First-principles data

formula	space group	case	method	remark	result	lab value
orthorhombic NiSi	Pmmn, No. 59	+1.5% [010] uniaxial strain	PET-OMat-S (machine-learned potential)	-	V/N 12 A^3/atom	unstrained NiSi (Pnma): volume = 12.10 Å³/atom (diffraction)
hexagonal BiTeI	P63mc, No. 186	-	PET-MAD-S 1.6+D3(BJ) (machine-learned potential)	-	lowest q = 0 optical phonon frequency ν_opt (minus sign if imaginary) 18.25 cm⁻¹	-
WRu3O8	Pmmm	+1% biaxial strain in the (001) plane	PBEsol	-	calculated Eg 0.0 eV	-
2H-SiC	-	-1% [11-20] uniaxial strain	PBEsol	without LO-TO splitting	highest Γ-point phonon frequency 829 cm⁻¹	unstrained SiC (3C (zinc blende), F-43m): highest zone-centre phonon = 797.5 cm⁻¹ (292 K, FTIR reflectance)
trigonal Al2Cu	P-3m1, No. 164	(0001) plane strained biaxially by +1%	EAM (force field)	-	V/N 14 A^3/atom	unstrained Al2Cu (I4/mcm): volume = 14.96 Å³/atom (diffraction)
α-Mg	-	-	r2SCAN	without LO-TO splitting	highest Γ-point phonon frequency 272 cm⁻¹	highest zone-centre phonon = 7.23 THz, or 241 cm⁻¹ (hcp, 290 K, Γ3+ mode, from force-constant fit to measured phonon data)
rhombohedral Cd7S6Se	R3m, No. 160	-	PW91	-	formation energy per atom -0.7 eV per atom	-
orthorhombic Li2HgGeO4	C2221, No. 20	-	SevenNet-0+D3(BJ) (machine-learned potential)	-	formation energy per atom -1.6 eV per atom	-
monoclinic PdNi2ZnSb4	P2/m, No. 10	-	MACE-MPA-0 (machine-learned potential)	-	Hill-averaged shear modulus GH 36.38 GPa; Young's modulus (Voigt–Reuss–Hill average) 96.23 GPa	-
hexagonal Ta2Al3C4	P63/mmc, No. 194	-	MACE-MPA-0 (machine-learned potential)	without LO-TO splitting	highest Γ-point phonon frequency 837 cm⁻¹	-
tetragonal PdGe	I-4m2, No. 119	-	PBEsol	-	DOS within ~0.2 eV of EF 0.513 states/eV per atom	-
hexagonal NaCl	P63/mmc, No. 194	-	PET-OMat-S (machine-learned potential)	without LO-TO splitting	highest Γ-point phonon frequency 180 cm⁻¹	NaCl (Fm-3m): highest zone-centre phonon = 164 cm⁻¹ (film, far-infrared transmission)